Computed values

At the PBE level, Al5Ga3N8 (space group Cm) shows a computed band gap of 3.11 eV. At the LDA level, a sheet of Hf2SSe2Te (space group Pm) (1 layer) shows a computed band gap of 0.00 eV. At the HSE06@PBE level, an isolated sheet of orthorhombic GeSe (3L) shows a computed band gap of 1.36 eV. In experiments on GeSe (Pnma), the band gap is 1.26 eV (nanostructure, 4 layers, diffuse reflectance). At the HSEsol level, the (0001) surface of β-Sn3N4 (space group P63/m) (8.6 Å film) shows a computed band gap of 0.97 eV. Experimentally, bulk Sn3N4 (Fd-3m) has a band gap of 1.6 eV (powder, soft X-ray absorption and emission spectroscopy). According to AM05, Li3LaCSe (space group P3m1) has a computed band gap of 1.64 eV. At the LDA level, ScZnGaO₄ (space group R3m, #160) shows a computed band gap of 1.68 eV. According to HSEsol, MgZnO₂ (112̄0) (space group R3m, #160) (8.2 Å thin film) has a computed band gap of 3.44 eV. Experimentally, Mg0.5Zn0.5O (alloy) has a band gap of 4.5 eV (film, metastable solid solution). According to r²SCAN, LuScSi₂O₇ (space group C2, #5) has a computed band gap of 5.33 eV. According to PBEsol, MgHgZnTe₃ (112̄0) (space group P3m1, #156) (6.7 Å thin film) has a computed band gap of 1.52 eV. According to PBEsol0, an isolated sheet of Bi₂Te₃ (space group R3̄m, #166) (2L) has a computed band gap of 1.40 eV. When Bi2Te3 (R-3m) is measured, the band gap is 0.1 eV (film, 2 layers, Scanning tunnelling spectroscopy). According to HSE06@PBE, an isolated sheet of Mo₄TeSeS₆ has a computed band gap of 2.12 eV. At the PBEsol level, MnZnSe₂ (101̄0) (space group P3̄m1, #164) (9.8 Å thin film) shows a computed band gap of 0.00 eV. At the GW (G0W0@PBEsol) level, ilmenite LiNbO₃ shows a computed band gap of 5.79 eV. Measurements on LiNbO3 (trigonal, R3c) find a band gap of 4.0 eV. According to HSE06@PBE, Al2AsSb (space group Cm) has a computed band gap of 1.67 eV. At the LDA level, ScInN₂ (112̄0) (space group P3m1, #156) (3.5 Å thin film) shows a computed band gap of 1.67 eV. At the HSE06@PBE level, SnS₂ (110) (space group I4̄2d, #122) (7.8 Å thin film) shows a computed band gap of 2.73 eV. As measured, bulk SnS2 (2H polytype, hexagonal layered, P-3m1) has a band gap of 2.25 eV (single crystal, 300 K, FTIR optical absorption).